Calculated properties

## HfO₂ (hafnium oxide) [P4₂/nmc, tetragonal], ε_biax = -2.4% in the (100) plane
HISS results
calculated VBM–CBM gap: 7.03 eV
experiment: unstrained HfO2 (phase not stated): band gap 5.55 eV

## AsCl₄P₃Te₄ [P3m1, trigonal]
r2SCAN+D3(BJ) results
remark: doubtful: it relaxed to a cell whose proportions differ from the given one's by over 8%
calculated VBM–CBM gap: 1.07 eV

## CuRu₂Ta [I-4m2, tetragonal], constrained to the TaRu₂Pt lattice
HSE06 hybrid DFT results
calculated VBM–CBM gap: 0.00 eV

## LaCu2B2C [I4/mmm], on the lattice of LaIr2B2C
HSE06 hybrid DFT results
calculated VBM–CBM gap: 0.00 eV

## B₂Ir₂LaN [I4/mmm, tetragonal], -0.8% [001] uniaxial strain
HSE03 results
calculated VBM–CBM gap: 0.00 eV

## scheelite-type bismuth arsenate
r2SCAN meta-GGA results
calculated VBM–CBM gap: 3.55 eV

## TaTi₃ [Cmcm, orthorhombic], constrained to the Ti₃V lattice
WC results
calculated VBM–CBM gap: 0.00 eV
experiment: unstrained TaTi3 (phase not stated): band gap 0 eV (a metal, no gap)

## half-Heusler lithium zinc arsenide [F-43m, cubic]
GW (G0W0 from PBE) results
calculated VBM–CBM gap: 1.44 eV
experiment: band gap 1.51 eV (300 K, optical absorption edge)

## NbVS5 [P21/m]
GW (G0W0 from HSE06) results
calculated VBM–CBM gap: 0.80 eV

## AgCaH₆Rh [F-43m, cubic]
HSE06 hybrid DFT results
calculated VBM–CBM gap: 3.35 eV

## N₂ScZr [C2/m, monoclinic]
HSE06 hybrid DFT results
calculated VBM–CBM gap: 0.00 eV

## Bi₂WO₆ (bismuth tungstate) [Aea2, orthorhombic]
r2SCAN meta-GGA results
remark: doubtful: two programs disagree under PBEsol
calculated VBM–CBM gap: 2.52 eV

## Mg2Zn3Se4Te [R3m], -2.4% uniaxial strain along [1-100]
HSE06 hybrid DFT results
calculated VBM–CBM gap: 1.40 eV

## SrZn2Ge2 [P-3m1]
HSE06 hybrid DFT results
calculated VBM–CBM gap: 0.00 eV
experiment: SrZn2Ge2 (I4/mmm): band gap 0 eV (metallic, no gap)

## Y2Si3 [Fdd2]
HSE06 hybrid DFT results
calculated VBM–CBM gap: 0.00 eV

## NbPt₂Zn [P4/mmm, tetragonal]
LDA (VWN) results
calculated VBM–CBM gap: 0.00 eV